Computed values

Task: estimate the HSE12s result for MoGeO2 (R-3m) (-3% uniaxial strain parallel to [11-20]).
Answer: average volume per atom 11.2 Å³/atom

Task: estimate the r2SCAN+D3(BJ)-ATM result for Ca3AgIn2 (P4/mmm).
Answer: average volume per atom 26.7 Å³/atom

Task: estimate the r²SCAN result for Mg5CdZn4Sn2 (I4/mmm).
Answer: average volume per atom 19.6 Å³/atom

Task: estimate the GGA-PBEsol result for AgHg2InSeS3 (Cm).
Answer: average volume per atom 25.4 Å³/atom

Task: estimate the LDA result for SnGeSi4 (P3m1) (+1.6% uniaxial strain parallel to [0001]).
Answer: average volume per atom 22.1 Å³/atom

Q: What does HSE give for Ca2Tl3Al (Cm)?
A: The average volume per atom is 27.5 Å³/atom.

Task: estimate the HISS result for ZnGaAlSO3 (P1).
Answer: average volume per atom 14.1 Å³/atom

Task: estimate the r²SCAN result for Cs2LiBiCl6 (Fm-3m).
Answer: average volume per atom 29.7 Å³/atom

Task: estimate the PET-OMAD-S+D3(BJ) (machine-learned potential) result for In6Te5S (Cm).
Answer: average volume per atom 31.6 Å³/atom

Q: What does GGA-PBEsol give for Be3ZnSeTe3 (Pm) (-2% biaxial strain in the (100) plane)?
A: The average volume per atom is 21.5 Å³/atom.

Q: What does r2SCAN+SOC give for MgInCu3Ag (R3m)?
A: The average volume per atom is 15.5 Å³/atom.

Q: What does PET-OMAD-S (machine-learned potential) give for RbLaSe2 (P-3m1)?
A: The average volume per atom is 33.5 Å³/atom.
In experiments on RbLaSe2 (R-3m), the volume is 33.60 Å³/atom (153 K, diffraction).